Simulation summary

formula, space group, system, theory, remark, result, lab value
lutetium yttrium aluminum oxide (LuYAl₂O₆), P4/mmm, -, SevenNet-l3i5 (machine-learned potential), -, volume per atom 10.1 Å³/atom, -
ordered Hf₀.₅Ti₀.₅N, Pmmn, -, DFT-r2SCAN, -, DOS at E_F 0.283 states/eV per atom, -
O₆Si₂Sn, C2, shear strain of +3.6% between the [001] and [010] directions, PBE0@PBE, -, calculated band-gap energy 5.98 eV, -
Ge₃Si₃TiW₂, Cm, -, DFT-PBE, doubtful: it includes the strain energy of another functional's geometry, heat of formation -0.19 eV atom⁻¹, -
Sn-Bi compound Sn₅Bi₃, R3m, -, MACE-MPA-0 (machine-learned potential), without LO-TO splitting, highest-frequency Γ mode without LO–TO splitting 96 cm^-1, -
TaW2MoP4, Amm2, -, PET-OMat-S (machine-learned potential), -, Voigt–Reuss–Hill shear modulus 134.1 GPa; Young's modulus (Voigt–Reuss–Hill average) 332.5 GPa; Poisson's ratio (Voigt–Reuss–Hill average) 0.240; isotropic aggregate V_P 6.052 km/s; v_t (polycrystal) 3.540 km/s; θ_D^el 474.9 K, -
Nb-W-Mo compound NbWMo₂, Cmm2, -1.5% [100] uniaxial strain, DFT-PBE, -, cell length a 3.145 Å; b 4.545 Å; c-axis lattice parameter 9.098 Å; D_calc 11.97 g/cc; average nearest-neighbour interatomic distance 2.727 Å; distance from niobium to the closest atom in its first coordination shell 2.763 Å, -
KO₈P₂Sb, R3̄, -, r²SCAN+rVV10, -, calculated band-gap energy 3.46 eV, -
tetragonal zircon BiVO4, I41/amd, +2.4% biaxial strain in the (001) plane, DFT-PBE, -, volume per atom 15.3 Å³/atom, unstrained BiVO4 (I41/amd): volume 14.63 Å³/atom (diffraction)
iridium silicide (IrSi₂), Fm3̄m, +2.4% axial strain along [001] at fixed cross-section, DFT-r2SCAN, -, average nearest-neighbour interatomic distance 2.479 Å; distance from silicon to the closest atom in its first coordination shell 2.479 Å; longest Si–neighbour distance in the first coordination sphere 2.479 Å, -
ordered Zn₀.₅Cd₀.₅Se, P3m1, -, DFT-HSE06, -, calculated band-gap energy 1.65 eV, "Zn0.5Cd0.5Se (alloy, F-43m): band gap 2.1 eV (experimental value quoted from Adachi's 2009 compilation)"
Fe2CoNi, P4/mmm, -2.25% uniaxial strain along [100], DFT-PBEsol, -, DOS at E_F 1.186 states/eV per atom; ⟨v_F⟩ 2.924 10⁵ m/s; spin polarisation of the electronic states near the Fermi level -27.34 %; max. atomic spin moment m_s 2.444 μ_B; E(ε) − E(0) 1.568 meV per atom; uniaxial stress (tension positive) -1.238 GPa, -
BaHfO₉Si₃, P6̄c2, -, DFT-PBEsol, -, volume per atom 14.1 Å³/atom, volume 14.20 Å³/atom (diffraction)
gallium aluminum arsenide (Ga₂AlAs₃), Imm2, "(001) plane strained biaxially by +2%, remaining dimensions unchanged", PBEsol+D3(BJ), -, hole effective mass (harmonic mean over directions) 0.113 m0; E(ε) − E(0) 9.118 meV per atom; direction-averaged in-plane stress σ_ip (positive for tension) 3.142 GPa, -
Ge2InSbTe5, P3m1, -1.6% uniaxial strain along [1-100], rVV10, -, volume per atom 31.4 Å³/atom, -
Hg-In compound HgIn, R3̄m, +1.2% (0001) biaxial strain, DFT-PBEsol, -, "near-Fermi-level density of states (DOS, window half-width ≈ 0.2 eV) 0.415 states/eV per atom; ⟨v_F⟩ 12.79 10⁵ m/s; direction-averaged in-plane stress σ_ip (positive for tension) 0.673 GPa", -